| crystal | space group | system | expt. | functional | remark | result |
|---|---|---|---|---|---|---|
| HgNaFrS$_2$ | I$\bar{4}$m2, tetragonal | - | - | DFT-HSE06 | - | calculated minimum direct band gap 1.672 eV |
| alpha-GaN | - | under uniaxial strain of +2.4% in the [11$\bar{2}$0] direction | unstrained GaN (hexagonal, P63mc): band gap = 3.44 eV (298 K) | DFT-HSE06 | - | calculated minimum direct band gap 3.101 eV; E$_{strained}$ − E$_{unstrained}$ 6.210 meV per atom; σ (uniaxial, tension positive) 7.138 GPa |
| K$_2$RbCsI$_4$ | P2/m, monoclinic | at a pressure of 1 GPa | - | DFT-r2SCAN | - | calculated minimum direct band gap 4.620 eV |
| ZrSe$_2$Br$_2$ | C2/m, monoclinic | under biaxial strain of -1.2% in the (001) plane | - | DD-RSH-CAM+SOC | - | calculated minimum direct band gap 2.530 eV |
| Sc2InYN4 | P4mm | - | - | GW (G₀W₀@r²SCAN) | - | calculated minimum direct band gap 1.314 eV |
| HgK$_2$GeSe$_4$ | I$\bar{4}$2m, tetragonal | - | - | AM05 | - | calculated minimum direct band gap 1.597 eV |
| Cd4HgSeTe4 | R3m | - | - | AM05 | doubtful: the gap is so narrow that the bands may be crossed or inverted | calculated minimum direct band gap 0.134 eV |
| Cu$_2$SrO$_2$ | I4$_1$/amd, tetragonal | under uniaxial strain of -2% in the [001] direction | unstrained Cu2SrO2 (I41/amd): band gap = 3.3 eV | DFT-PBEsol | - | calculated minimum direct band gap 1.734 eV |